Computed values

| Crystal | Symmetry | Case | Method | Remark | Result | measured |
|---|---|---|---|---|---|---|
| Cs2ThBr6 | #164 | - | r²SCAN+D4 | - | mean atomic volume 39 Å³ per atom | - |
| CdMg3S3Se | Pmm2 | - | PBEsol+D3(BJ)-ATM | - | heat of formation -1.2 eV/atom | - |
| Ti3Zn6Si2Ge | #12 | - | HSE06 | - | computed electronic band gap 0.0 eV | - |
| CdHg3ZnS5 | #160 | - | r²SCAN+rVV10 | - | mean atomic volume 24 Å³ per atom | - |
| LaLiSTe | #166 | (10-10) biaxial strain, ε = +0.75% | HSE06 | - | lowest optical phonon frequency at Γ (imaginary shown as negative) 52.88 cm^-1 | - |
| TiNb2CN2 | #107 | - | PBEsol | - | bulk modulus 311 GPa | - |
| Ca2ZnAs2 | #36 | - | SevenNet-0 (machine-learned potential) | - | bulk modulus 44 GPa | - |
| stannite Cu2CdSnS4 | #121 | - | HSE06 | - | computed direct gap Eg,dir 1.189 eV | band gap 1.39 eV (tetragonal) |
| Pb5SSe2Te2 | #166 | - | r2SCAN | doubtful | me* 0.19 mₑ | - |
| Hg3SeTe2 | #186 | - | r2SCAN | - | heat of formation -0.2 eV/atom | - |
| Ba2TaNO3 | #63 | - | LDA | doubtful | me* 0.27 mₑ | - |
| beta-GaS | #194 | - | LDA | - | mean atomic volume 21 Å³ per atom | volume 21.57 Å³/atom (diffraction) |
| Ba2CdBi2 | #36 | - | WC | - | mean atomic volume 38 Å³ per atom | - |
| MgV2S2O4 | #12 | - | LDA | doubtful: it includes the strain energy of another functional's geometry | mixing energy relative to MgV2O6 and MgV2S6 in the C2/m structure -0.010 meV per atom | - |
| Ni3In2Au | P6/mmm | - | r2SCAN | - | electronic DOS in a window of about ±0.2 eV centered on the Fermi energy 0.777 states/eV per atom; direction-averaged Drude plasma frequency 5.117 eV; in-plane Drude plasma frequency 4.324 eV; c-axis Drude plasma frequency 6.414 eV; direction-averaged ρλ 10.06 10⁻¹⁶ Ω m²; product of resistivity and electron mean free path in the ab plane 12.32 10⁻¹⁶ Ω m² | - |
| ScNb2B6 | P6/mmm | - | RPA@r²SCAN | - | heat of formation -0.9 eV/atom | - |